crystal & space group & system & functional & remark & result & experiment \\
\hline
tetragonal Zr$_6$Mn$_2$N$_7$ & P4/mmm & - & r2SCAN & - & density 6.76 g/cm³; cohesive energy 6.50 eV/atom; states at Fermi level 0.31 per eV per atom & - \\
monoclinic AlRb$_3$O$_3$ & C2/m & - & PBE & - & volume 20.4 Å³/atom & - \\
rhombohedral LaGdN$_6$H$_{12}$ & R$\bar{3}$ & - & r2SCAN+rVV10 & the magnetic order is undecided & largest atomic moment 6.91 μB; magnetisation 0.42 T; lead of parallel spins over the best other order 0.0 meV per magnetic atom & - \\
cubic Mn$_2$GdH$_6$ & F$\bar{4}$3m & - & r2SCAN & - & bulk modulus 93 GPa & - \\
orthorhombic IrOsHf & Pnma & - & r2SCAN & - & density 19.33 g/cm³; cohesive energy 7.73 eV/atom; states at Fermi level 0.71 per eV per atom & - \\
triclinic Sn$_2$CsBS$_6$ & P1 & - & r2SCAN & - & formation energy -0.69 eV/atom & - \\
tetragonal SrMoO$_4$ (strontium molybdate) & P$\bar{4}$ & - & PBEsol, at 300 K with vibrations & - & volume at 300 K with vibrations by PBEsol 14.97 Å³ per atom & SrMoO4 (I41/a): volume = 14.55 Å³/atom (diffraction) \\
triclinic VLi$_2$Te$_2$O$_9$ & P$\bar{1}$ & - & r2SCAN+U & - & density 4.70 g/cm³ & - \\
orthorhombic SnAg$_2$BaS$_4$ & I222 & - & r2SCAN+rVV10 & - & bulk modulus 43 GPa & - \\
hexagonal SnAlBa & P6$_3$/mmc & - & r2SCAN & - & net magnetic moment 0.00 μB/atom & - \\
tetragonal RhRbF$_4$ & I4/mcm & - & r2SCAN & - & formation energy -2.26 eV/atom & - \\
tetragonal Cu$_4$Rb$_4$Br$_7$Cl$_4$ & P4/mmm & - & r2SCAN+rVV10 & - & volume 26.3 Å³/atom & - \\
trigonal Zn$_2$SrAs$_2$ & P$\bar{3}$m1 & - & PBE & - & density 5.33 g/cm³; energy above competing phases -78 meV/atom; cohesive energy 2.62 eV/atom & - \\
tetragonal PdTh$_6$Ge$_2$ & I4/mcm & - & r2SCAN & - & formation energy -0.54 eV/atom & - \\
TlBaLuF6 & P-6 & - & r2SCAN & - & electronic permittivity by r2SCAN 2.93 & - \\
rhombohedral Ni$_3$Sr$_2$F$_{12}$ & R$\bar{3}$ & - & r2SCAN+U & the magnetic order is undecided & net magnetic moment 0.24 μB/atom & - \\
trigonal CrSeBr (chromium selenide bromide) & P3m1 & - & PBE & - & formation energy -0.66 eV/atom & - \\
triclinic V$_3$Li$_5$Te$_7$O$_{30}$ & P1 & - & r2SCAN+U & - & formation energy -1.60 eV/atom & - \\
RhIn6 & Pmn21 & - & r2SCAN & - & formation energy -0.22 eV/atom & - \\
orthorhombic Pt$_3$MnO$_4$ & Cmmm & - & r2SCAN+U & - & net magnetic moment 0.00 μB/atom & - \\
orthorhombic PbCdTi$_6$ & Amm2 & - & r2SCAN & - & density 6.79 g/cm³; cohesive energy 4.06 eV/atom; states at Fermi level 0.73 per eV per atom & - \\
LaLuAl2O6 & R32 & - & HSE06 & - & volume 10.4 Å³/atom & - \\
Ba2GaNbO6 & Fm-3m & - & r2SCAN & - & electronic permittivity by r2SCAN 4.70 & - \\
rhombohedral GaNi$_2$Li$_3$Ge$_2$ & R3m & - & the RPA on formation and cohesion (on PBEsol's orbitals) & - & formation energy by the RPA -0.35 eV per atom & - \\
MgI2 & Fd-3m & - & r2SCAN+rVV10 & - & net magnetic moment 0.00 μB/atom & - \\
triclinic Li$_4$SbO$_5$ & P$\bar{1}$ & - & PBE & - & volume 9.6 Å³/atom & - \\
rhombohedral TlBiTe$_2$ (thallium bismuth telluride) & R$\bar{3}$m & - & HSE06 with spin-orbit coupling & - & calculated band gap 0.00 eV & - \\
orthorhombic CrK$_2$Se$_2$ & Immm & element: Cr & r2SCAN+U+V (U and V by linear response) & - & largest moment of an atom by r2SCAN+U+V 3.69 μB & - \\
orthorhombic NpRbCs$_2$O$_5$ & Cmcm & - & r2SCAN & - & calculated least direct gap 1.31 eV & - \\
monoclinic B$_8$Se$_{12}$S$_3$I$_6$ & P2$_1$/m & - & r2SCAN, of the electrons alone, at long wavelengths & - & refractive index 2.255; birefringence 0.802 & - \\
monoclinic WFeCl$_6$ & Cc & element: W & r2SCAN+U (U by linear response) & - & band gap by r2SCAN+U, with its own U and no V 1.58 eV & - \\
RbBiTi2O6 & I4mm & - & r2SCAN+rVV10 & - & density 6.09 g/cm³; energy above competing phases 31 meV/atom; cohesive energy 5.71 eV/atom & - \\